{"compound": "ScNdO3", "space_group": "Pnma", "method": "HSEsol", "incompressibility [GPa]": 185}
{"compound": "MgCaSi2O6 diopside", "method": "B3LYP, Reuss's bound, as under hydrostatic pressure", "incompressibility [GPa]": 95, "expt.": "bulk modulus 104.1 GPa (monoclinic clinopyroxene, single crystal, 300 K, single-crystal XRD in diamond anvil cell)"}
{"compound": "rutile SnO2", "method": "PET-OMat, Reuss's bound at 300 K, on a structure that the potential relaxed and DFT didn't", "incompressibility [GPa]": 160, "expt.": "bulk modulus 218 GPa (rutile, K' fixed at 7)"}
{"compound": "TiCaSiO5", "space_group": "C2/c", "method": "PBEsol, Reuss's bound, as under hydrostatic pressure", "incompressibility [GPa]": 124, "expt.": "bulk modulus 131.4 GPa (titanite A2/a, isothermal, high-pressure A2/a phase, fit to data above 3.6 GPa, K' fixed at 4, high-pressure X-ray diffraction)"}